Calculated properties

We ran GGA-PBEsol on AlCoRuZr in F$\bar{4}$3m and found that its lattice constant a is 6.115 Å, its density is 8.081 g/cm^3 and its average nearest-neighbour interatomic distance is 2.648 Å.

When Al$_{3}$Ni$_{2}$CoRu$_{2}$ in R3m is calculated with GGA-PBEsol, the lattice constant a is 4.094 Å, the lattice parameter c is 20.15 Å, the density is 7.827 g/cm^3, the average nearest-neighbour interatomic distance is 2.490 Å, the min. Ru–1NN distance is 2.459 Å and the distance from Ru to its farthest first-shell neighbor is 2.902 Å.

When AuSbO$_{2}$ in R$\bar{3}$m (-1% biaxial strain in the (0001) plane) is calculated with r²SCAN, the lattice constant a is 3.576 Å, the density is 8.542 g/cm^3, the min. Sb–1NN distance is 2.317 Å, the distance from Sb to its farthest first-shell neighbor is 2.317 Å and the ε$_{zz}$ (z normal to the (0001) plane) is 0.992 %.

We ran GGA-PBEsol on MnGe in P2$_{1}$3 and found that its lattice constant a is 4.680 Å, its density is 8.264 g/cm^3, its average nearest-neighbour interatomic distance is 2.385 Å, its min. Ge–1NN distance is 2.385 Å and its distance from Ge to its farthest first-shell neighbor is 2.897 Å. As measured, it has a = 4.769 Å (B20 cubic, 10 K, neutron powder diffraction).